Simulation summary

Within PBEsol, Pd3PtCu2Al2 (Fmm2) is found to have a volume of 13.5 Å3/atom. Within PBEsol, Ti₂Fe₂CoIrIn₂ (P-4m2, tetragonal) is found to have a volume of 13.9 Å3/atom. Within PBEsol, V₅CrPd₂ (P-4m2, tetragonal) is found to have a volume of 13.2 Å3/atom. BaIrNiZn (R3m, rhombohedral) was studied in PBEsol, where its volume equals 21.2 Å3/atom. ordered Sn₀.₅Si₀.₁Ge₀.₄ (Cm, monoclinic) was studied in SevenNet-0 (machine-learned potential), where its volume equals 29.4 Å3/atom. Sn2S3 (R-3) was studied in rev-vdW-DF2, where its volume equals 25.0 Å3/atom. Measurements on Sn2S3 (Pnma) find a volume of 23.34 Å³/atom (diffraction). Au₃InBi (P3m1, trigonal) was studied in SevenNet-l3i5 (machine-learned potential), where its volume equals 23.6 Å3/atom. Within PBEsol, MoW₃Cr₂Pd₂N₂ (Fmmm, orthorhombic) is found to have a volume of 12.6 Å3/atom. NaLiTe (Pnma, orthorhombic) was studied in HSE06, where its volume equals 24.4 Å3/atom. In the lab, it shows a volume of 25.07 Å³/atom (diffraction). Within r2SCAN, HfSb₂ (P4/nmm, tetragonal) is found to have a volume of 24.2 Å3/atom. Experimentally, HfSb2 (Pnnm) has a volume of 24.00 Å³/atom (diffraction). Within PET-MAD-S 1.6 (machine-learned potential), Rh₃Sn (Fmmm, orthorhombic) is found to have a volume of 15.0 Å3/atom. CsRbTc₂F₁₂ (R-3m, rhombohedral) was studied in PET-MAD-S 1.6 (machine-learned potential), where its volume equals 17.1 Å3/atom. Ba3Pd2Cd2 (Immm) was studied in r2SCAN, where its volume equals 32.5 Å3/atom. Within r2SCAN, HfMn2P2 (I4/mmm) is found to have a volume of 12.9 Å3/atom. In₂AlBSb₄ (Amm2, orthorhombic) was studied in r2SCAN, where its volume equals 29.1 Å3/atom. LiErNiSn (F-43m, cubic) was studied in r2SCAN, where its volume equals 16.9 Å3/atom. Within PBEsol, MgCu2Se2 (R-3m) is found to have a volume of 17.6 Å3/atom. Within MACE-MPA-0 (machine-learned potential), La₃GaO (P4/mmm, tetragonal) (remark: doubtful: it relaxed to a cell whose proportions differ from the given one's by over 8%) is found to have a volume of 24.3 Å3/atom. Within HSE06, K₂Sb₂STe₂Se (P1, triclinic) is found to have a volume of 37.4 Å3/atom. Within PET-OMat-S (machine-learned potential), Tl₂MnSiSe₄ (I-42m, tetragonal) (remark: not the ground state) is found to have a volume of 27.5 Å3/atom. ScIn₂Ga₂N₅ (Cm, monoclinic) was studied in PBEsol, where its volume equals 13.5 Å3/atom. LaCuAl3 (Fmm2) was studied in r2SCAN, where its volume equals 19.6 Å3/atom. V₂Mo₃Cr₄ (P-3m1, trigonal) was studied in r2SCAN+rVV10, where its volume equals 13.1 Å3/atom. Within r2SCAN, CoRu₃Cu₂Al₆ (I4mm, tetragonal) is found to have a volume of 12.8 Å3/atom.